DFT results

formula	symmetry	case	lab value	functional	atomic volume [Å^3/atom]
GaAl₄N₅	No. 87	P = 16 GPa	-	r²SCAN	8.0
ScInN₂	No. 141	+0.75% (001) biaxial strain	-	PET-MAD-S 1.6+D3(BJ) (machine-learned potential)	11.9
CaZnGe	No. 129	-	-	r²SCAN	21.0
fluorite-type cobalt disilicide	-	-	volume 12.87 Å³/atom (diffraction)	MS-B86bl	12.6
chalcopyrite silver gallium selenide	-	-	volume 24.42 Å³/atom (diffraction)	MS1	25.0
Sc3AlC	P63/mmc	-	-	r²SCAN	18.7
HgZn₃SeTe₃	No. 25	-	-	DFT-LDA	27.3
CsK₂BiF₆	No. 146	-	-	r²SCAN	21.7